DFT results

Crystal; Symmetry; System; Theory; Mean atomic volume [Å3/atom]; observed
In3NPAs; P3m1; -; GGA-PBEsol; 22.7; -
Ruddlesden–Popper Ba3Sn2O7; -; -; rigid-ion Morse (force field); 15.4; -
Cd3Hg2Se5; I-4m2; -2.4% biaxial strain in the (110) plane; PET-OMat-S (machine-learned potential); 29.8; -
rhombohedral elemental bismuth; -; under biaxial strain of -0.5% in the (0001) plane; vdW-DF; 40.9; unstrained Bi (R-3m): volume = 34.99 Å³/atom (4 K, diffraction)
elemental tantalum; Im-3m; +0.8% uniaxial strain parallel to [110]; GGA-PBE; 18.3; unstrained Ta (Im-3m): volume = 18.06 Å³/atom (diffraction)
δ-niobium(III) nitride; -; -; GGA-PBE; 10.8; volume = 10.57 Å³/atom (diffraction)
ordered Ge0.25Si0.75; P2/m; under biaxial strain of -0.8% in the (100) plane; SevenNet-0 (machine-learned potential); 20.9; -
stannite AZTS; -; under biaxial strain of +0.75% in the (110) plane; GGA-PBEsol; 22.4; -